Computed values

Formula, Space group, System, Theory, Remark, Result, measured
SnZnMg3SiO8, "R3m, no. 160", -, r2SCAN+D3(BJ)-ATM, -, E_f -2.54 eV atom⁻¹, -
Pt3TiSi4, "Pm, no. 6", "Ge substituting for Si (site 1 of 4), on 1 of 16 sublattice sites", DFT-r2SCAN, -, DOS within ~0.4 eV of EF 0.443 states/eV per atom, -
Ge4SSe3, -, 2D form, HSE03, -, calculated width of the largest electronic gap close to EF 1.316 eV; calculated HOMO-LUMO energy gap ΔEHL 1.316 eV, -
ZnMg4O5, "C2/m, no. 12", -, DFT-PBEsol, -, cell volume per atom 9.4 Å^3/atom, -
Ruddlesden–Popper Sr3Ti2O7, I4/mmm, "La substituting for Sr (12-fold site), 1 in 6", DFT (LDA), "doubtful: the moment doesn't fit the electron count, so bands are partly filled on this k-mesh", net spin magnetic moment per cell 0.502 μB; highest spin moment of any atom 0.107 μB, -
PtGe2, Pnnm, "(010) surface, 12.4 Å film", DFT (LDA), -, work function φ 4.82 eV, -
SnCdPbTe3, "P3m1, no. 156", "(11-20)-oriented surface, slab thickness = 4.4 Å", AM05, -, calculated min. direct gap 1.142 eV, -
Al3InO6, "R3, no. 146", "N substituting for O (4-fold site), 16.7% N doping", DFT (LDA), -, calculated width of the largest electronic gap close to EF 2.620 eV; calculated HOMO-LUMO energy gap ΔEHL 0.000 eV, -
ScSb3Se4Te2, "Cm, no. 8", "neutral interstitial H, 30 atoms per supercell, pure elements as reference", DFT (LDA), doubtful: it includes the strain energy of another functional's geometry, E_form 0.66 eV, -
Al12MoNb2Ta, "Pmmm, no. 47", -, SCAN, -, DOS within ~0.4 eV of EF 0.243 states/eV per atom, -
Al5GaP3As3, "P3m1, no. 156", -, PBEsol+D3(BJ), -, calculated width of the largest electronic gap close to EF 1.249 eV; calculated HOMO-LUMO energy gap ΔEHL 1.249 eV, -
Mo2W2S5Se3, "P3m1, no. 156", "neutral Se-on-S antisite (site 3 of 5), 36 atoms per supercell, pure elements as reference", PET-OMat-S+D3(BJ) (machine-learned potential), -, E_form 0.56 eV, -
tetragonal rutile SnO2, -, "(001)-oriented surface, slab thickness = 8.0 Å", PBE0@PBE, -, calculated E_gap 2.95 eV, "bulk SnO2 (rutile, P42/mnm): band gap = 3.5 eV"
Ti3HfN4, "Pmmm, no. 47", -, DFT-PBEsol, -, DOS within ~0.4 eV of EF 0.386 states/eV per atom, -
PbBe2LiGe, "P4/nmm, no. 129", "(100)-oriented surface, slab thickness = 7.9 Å", DFT-PBEsol, -, calculated E_gap 0.00 eV, -
body-centered cubic K, -, -, DFT-r2SCAN, -, DOS within ~0.2 eV of EF 0.671 states/eV per atom; average band velocity magnitude at EF 9.057 10⁵ m/s, -
Cd6MgHg5S6Te6, P31m, -, DFT-r2SCAN, -, E_f -0.47 eV atom⁻¹, -
GeSiO4, "P2_1, no. 4", "(001)-oriented surface, slab thickness = 14.3 Å", PBE0@PBE, -, calculated E_gap 5.27 eV, -
gamma-Ge3N4, Fd-3m, -, DFT-PBE, -, lattice constant a 8.312 Å; theoretical density 6.337 g/cc; average nearest-neighbor distance ⟨dNN⟩ 1.945 Å; average distance from Ge to its 4 nearest neighbors 1.981 Å, "a = 8.213 Å (powder, X-ray diffraction), density = 6.57 g/cm³ (γ, spinel)"
KRbHfCl6, F-43m, -, DFT-PBE, -, theoretical density 3.094 g/cc; average nearest-neighbor distance ⟨dNN⟩ 2.732 Å; lattice constant a 10.35 Å; average distance from Rb to its 12 nearest neighbors 3.659 Å; average distance from K to its 12 nearest neighbors 3.659 Å, -
CsCl-type AlRu, -, "(110)-oriented surface, slab thickness = 6.4 Å", DFT-PBE, -, work function φ 4.71 eV, -
PdAu, Pm-3m, "(110) surface, 13.7 Å film", DFT (LDA), doubtful: it includes the strain energy of another functional's geometry, γ_surf 1.84 J m-2, -
Ga3AlO6, R3, -, DFT-PBEsol, -, C44 92.12 GPa; Poisson's ratio (Hill) 0.295; longitudinal sound speed in the polycrystalline material 7.920 km s⁻¹; polycrystalline transverse sound velocity 4.273 km s⁻¹; ΘD (elastic) 672.5 K, -
theta-Al2O3, -, -, PET-OMAD-S (machine-learned potential), -, cell volume per atom 9.4 Å^3/atom, volume = 9.37 Å³/atom (diffraction)